Calculated properties

1. BeAlGaO4 (P21/m): DFT (LDA) cell volume per atom 10.5 Å3/atom
2. Ni12Al2BiSb (Fmm2): MACE-MPA-0 (machine-learned potential) cell volume per atom 12.3 Å3/atom
3. ZrPdSn (F-43m): MACE-MPA-0 (machine-learned potential) cell volume per atom 21.8 Å3/atom [measured: volume 21.05 Å³/atom (diffraction)]
4. ScAlB₂N₄ (Pm): DFT (PBEsol) cell volume per atom 8.5 Å3/atom
5. platinum ruthenium nickel silicide PtRu₃Ni₂Si₃ (Amm2): DFT (PBEsol) cell volume per atom 12.4 Å3/atom
6. BiSbGa₂Te₆ (Pm): SevenNet-0+D3(BJ) (machine-learned potential) cell volume per atom 31.2 Å3/atom
7. Sn₂CGe (R3m): DFT (PBE) cell volume per atom 22.7 Å3/atom
8. Co2AgCu2 (C2/m): EAM (force field) cell volume per atom 12.9 Å3/atom
9. Sn₆Ge₈Si₅C (Pm): DFT (PBEsol) cell volume per atom 24.1 Å3/atom
10. indium aluminum antimonide In₃AlSb₄ (Pmm2): DFT (PBE) cell volume per atom 34.8 Å3/atom
11. intermetallic TiAuAg₂ (P4/mmm): DFT (PBEsol) cell volume per atom 16.7 Å3/atom
12. SiSn (P6̄m2): DFT (PBEsol) cell volume per atom 26.8 Å3/atom
13. scandium indium aluminum oxide ScIn₂AlO₆ (R3): DFT (PBEsol) cell volume per atom 11.2 Å3/atom
14. Li₂Al₂Si₃GeO₁₂ (P1): rigid-ion Morse (force field) cell volume per atom 10.0 Å3/atom
15. Bi₄Te₅Se (R3m): PET-MAD-S 1.6+D3(BJ) (machine-learned potential) cell volume per atom 33.9 Å3/atom
16. In₄Se₃S (Pm): MACE-MPA-0+D3(BJ) (machine-learned potential) cell volume per atom 29.4 Å3/atom